First-principles data

According to AM05, TaB (Fm-3m) (at the lattice parameters of TaC) has a B0 of 369 GPa. In experiments on unstrained TaB (Cmcm), the bulk modulus is 302 GPa (compression measurement).
According to PET-MAD-S 1.6 (machine-learned potential), V2SiN2S2 (P-6m2) has a B0 of 197 GPa.
According to GGA-PBEsol, Au3Li2Ce (P4/mmm) has a B0 of 70 GPa.
According to rVV10, C8O4Te2 (Pnnm) has a B0 of 15 GPa.
According to HSEsol, Al4FeSc2Si2 (I4/mmm) has a B0 of 112 GPa.
At the r2SCAN meta-GGA level, SnSrS3 (Cmcm) shows a B0 of 63 GPa.
At the SevenNet-l3i5 (machine-learned potential) level, ScAu2LaO4 (C2/m) shows a B0 of 107 GPa.
At the rVV10 level, Ti2Mo2S3Te5 (P3m1) shows a B0 of 40 GPa.
According to EAM (force field), Ni6Pd2Pt (C2/m) has a B0 of 173 GPa.
At the rVV10 level, Hf2VTiS8 (P-3m1) shows a B0 of 41 GPa.
At the MACE-MPA-0 (machine-learned potential) level, CdTiMg2 (P4/mmm) shows a B0 of 60 GPa.
At the GGA-PBEsol level, Nb5Zr4 (P-3m1) shows a B0 of 131 GPa.
At the GGA-PBEsol level, Ag3AuCa (I4mm) (at the lattice parameters of CaAuCd3) shows a B0 of 39 GPa.
At the HSE06 hybrid DFT level, RuZr6Si2 (P-62m) shows a B0 of 131 GPa.
At the DFT-LDA level, S (C222_1) shows a B0 of 19 GPa. As measured, S (orthorhombic, Fddd) has a bulk modulus of 7.7 GPa.
According to r2SCAN meta-GGA, RuVLiSi (F-43m) (at the lattice parameters of LiTaRuSi) has a B0 of 124 GPa.
At the DFT-LDA level, B2 RuV (Pm-3m) (initialized in the P4/mmm phase) shows a B0 of 287 GPa.
According to Stillinger-Weber (force field), Cd2SSe (P3m1) has a B0 of 57 GPa.
According to SevenNet-0 (machine-learned potential), GaAlMg4O7 (P6_3/mmc) has a B0 of 141 GPa.
According to PET-OMat-S (machine-learned potential), Al6AgCoRu2 (Amm2) has a B0 of 146 GPa.
At the MACE-MPA-0 (machine-learned potential) level, Pd2PtCo (I-4m2) shows a B0 of 189 GPa.
At the Stillinger-Weber (force field) level, Cd7STe6 (R3m) shows a B0 of 45 GPa.
According to r2SCAN meta-GGA, Ni2Pd3RuSi3 (Amm2) has a B0 of 202 GPa.
At the SevenNet-0 (machine-learned potential) level, YSc2InAs (P4/mmm) shows a B0 of 64 GPa.